First-principles data

GGA-PBEsol gives Ni2Cu2Al (I4/mmm) (+2% biaxial strain in the (001) plane) a frequency of the lowest Γ-point optical mode (negative values denote imaginary frequencies) of 164.5 cm⁻¹.
Stillinger-Weber (force field) predicts that trigonal Hg5ZnS2Te4 (P3m1, no. 156) has a frequency of the lowest Γ-point optical mode (negative values denote imaginary frequencies) of 20.09 cm⁻¹.
HISS gives hexagonal K4Na2PBi (P-6m2, no. 187) a frequency of the lowest Γ-point optical mode (negative values denote imaginary frequencies) of 49.20 cm⁻¹.
HSE gives tetragonal Ti2ZrGeO8 (I-4, no. 82) (at the lattice parameters of Hf2ZrGeO8) a frequency of the lowest Γ-point optical mode (negative values denote imaginary frequencies) of 22.85 cm⁻¹.
r²SCAN predicts that chalcopyrite copper aluminum ditelluride (biaxial ε_∥ = +1.5%, (100) plane) has a frequency of the lowest Γ-point optical mode (negative values denote imaginary frequencies) of 61.97 cm⁻¹.
PET-OMat-S+D3(BJ) (machine-learned potential) gives monoclinic Bi2S2Te (C2/m, no. 12) a frequency of the lowest Γ-point optical mode (negative values denote imaginary frequencies) of 45.57 cm⁻¹.
GGA-PBEsol predicts that Ruddlesden-Popper strontium orthotitanate (shear strain of +1.2% between the [110] and [001] directions) has a frequency of the lowest Γ-point optical mode (negative values denote imaginary frequencies) of 112.8 cm⁻¹, a mean electronic dielectric constant ε_∞ of 5.027 and a directionally averaged long-wavelength refractive index of 2.242. Experimentally, unstrained Sr2TiO4 (I4/mmm) has an electronic permittivity of 4.5 (powder, infrared reflectivity fit).
HSE06+D3 gives PNO2F6 (C2/m) (at 3 GPa) a frequency of the lowest Γ-point optical mode (negative values denote imaginary frequencies) of 54.48 cm⁻¹.
r²SCAN gives orthorhombic MoMnTi (Imma, no. 74) (remark: doubtful) a frequency of the lowest Γ-point optical mode (negative values denote imaginary frequencies) of 150.0 cm⁻¹.
GGA-PBEsol gives hexagonal Mn2CuAgO4 (P-6m2, no. 187) (remark: not the ground state) a frequency of the lowest Γ-point optical mode (negative values denote imaginary frequencies) of 45.86 cm⁻¹.
GGA-PBEsol predicts that tetragonal Al3GaP2Sb2 (P-4m2, no. 115) (+2% uniaxial deformation along [001], cell otherwise fixed) has a frequency of the lowest Γ-point optical mode (negative values denote imaginary frequencies) of 51.94 cm⁻¹.
GGA-PBEsol gives trigonal RuTa3N4 (P-3m1, no. 164) a frequency of the lowest Γ-point optical mode (negative values denote imaginary frequencies) of 94.83 cm⁻¹, a ρ_ab (phonon-limited, 300 K) of 49.26 uOhm cm, a c-axis ρ_e-ph at 300 K of 271.8 uOhm cm, an electron-phonon mass enhancement parameter λ of 1.114 and an electron mean free path λ (300 K) of 2.585 nm.